DFT results

BaCu₂Se₂ [P-3m1, no. 164], on the lattice of SrCu2Se2 | GW (G₀W₀@HSE06) | calculated smallest valence-to-conduction band gap at the same k-point 1.773 eV [expt.: BaCu2Se2 (Pnma): optical gap = 1.8 eV (roughly, at room temperature, by optical transmission and diffuse reflectance, on a polycrystal)]
YLiSSe [Cmm2, no. 35] | hybrid DFT (HSE06) | calculated smallest valence-to-conduction band gap at the same k-point 2.873 eV
xenotime-type LuPO₄, +3% uniaxial strain along [001], other dimensions held | hybrid DFT (HSE06) | calculated smallest valence-to-conduction band gap at the same k-point 7.692 eV [expt.: unstrained LuPO4 (I41/amd): band gap = 8.3 eV]
CsYIn₂I₄Br₂ [P1, no. 1], -1% uniaxial strain along [001] | evGW0@r2SCAN | calculated smallest valence-to-conduction band gap at the same k-point 4.220 eV
MgCdSe₂ [Cm, no. 8], at 1 GPa | hybrid DFT (HSE06) | calculated smallest valence-to-conduction band gap at the same k-point 2.494 eV
Na₂Li₂SSe [P4mm, no. 99] | GW (G₀W₀@r2SCAN) | calculated smallest valence-to-conduction band gap at the same k-point 4.707 eV
CaO₂ [Cmcm, no. 63], -1.5% biaxial strain in the (001) plane | HSEsol | calculated smallest valence-to-conduction band gap at the same k-point 5.057 eV
Na₃NbS₂Se₂ [Fmm2, no. 42] | DFT-PBEsol | calculated smallest valence-to-conduction band gap at the same k-point 1.429 eV